Simulation summary

At the GFN1-xTB (tight binding) level, CSi7 (space group Amm2) shows a volume of 19 Å³/atom. According to rigid-ion Morse (force field), tetragonal GeO2 (uniaxial strain ∥ [001]: -3.6%) has a volume of 9 Å³/atom. When unstrained GeO2 (P42/mnm) is measured, the volume is 9.20 Å³/atom (diffraction). According to SevenNet-l3i5 (machine-learned potential), NaScZr2O6 (space group I-42m) has a volume of 13 Å³/atom. At the DFT (r2SCAN) level, Na9Ga4 (space group Cmcm) shows a volume of 26 Å³/atom. At the PET-MAD-S 1.6 (machine-learned potential) level, LiCrRu2 (space group Fm-3m) (-0.5% (001) biaxial strain) shows a volume of 12 Å³/atom. According to PET-MAD-S 1.6 (machine-learned potential), ordered Cd0.4Zn0.6S0.8Se0.2 (space group R3m) has a volume of 22 Å³/atom. According to PET-MAD-S 1.6 (machine-learned potential), InGaO3 (space group Cm) (uniaxial strain ∥ [010]: -1%) has a volume of 12 Å³/atom. As measured, unstrained InGaO3 (P63/mmc) has a volume of 11.42 Å³/atom (diffraction). At the DFT-PBEsol level, ScPb2TaO6 (space group Pmm2) (-1% biaxial strain in the (001) plane) shows a volume of 13 Å³/atom. At the DFT-PBE level, ordered In0.5Al0.5Sb (space group P3m1) shows a volume of 33 Å³/atom. According to PBE+D3(BJ), PtSSe (space group P3m1) (P3m1 order with 25% unlike pairs) has a volume of 18 Å³/atom. According to DFT-PBEsol, YGaAlN3 (space group Cc) has a volume of 13 Å³/atom. At the PBE+D3(BJ) level, O1-NiO2 (space group P-3m1) (+1% (0001) biaxial strain) shows a volume of 10 Å³/atom. At the r²SCAN+D3(BJ) level, MoSiC2 (space group P63mc) (+2% biaxial strain in the (0001) plane) shows a volume of 12 Å³/atom. According to DFT-PBE, TiNb3Ru4 (space group P4/mmm) has a volume of 16 Å³/atom. According to GFN1-xTB (tight binding), wurtzite AlP (space group P63mc) has a volume of 22 Å³/atom. At the DFT-PBE level, Ag (space group Im-3m) shows a volume of 18 Å³/atom. As measured, Ag (Fm-3m) has a volume of 17.06 Å³/atom (diffraction). At the DFT-PBEsol level, Ga3NP2 (space group P3m1) shows a volume of 17 Å³/atom. According to rev-vdW-DF2, ordered Sn0.25Ge0.75Se (space group Pm) (uniaxial strain ∥ [010]: +1.5%) has a volume of 25 Å³/atom. At the DFT (LDA) level, V2W3C2N3 (space group Pm) (+1.5% (001) biaxial strain) shows a volume of 10 Å³/atom. According to PET-OMat-S+D3(BJ) (machine-learned potential), Sc4InGaN6 (space group C2/m) (-3% (001) biaxial strain) has a volume of 11 Å³/atom. According to DFT-PBE, BiAlO3 (space group R3m) has a volume of 12 Å³/atom. According to DFT-PBE, Er2NiAl6Si4 (space group R-3m) has a volume of 19 Å³/atom. At the PET-OMat-S (machine-learned potential) level, BaLi2 (space group P6/mmm) shows a volume of 38 Å³/atom. According to CHGNet 0.3.0 (machine-learned potential), MgZn2O3 (space group P63mc) (+1% biaxial strain in the (10-10) plane) has a volume of 12 Å³/atom.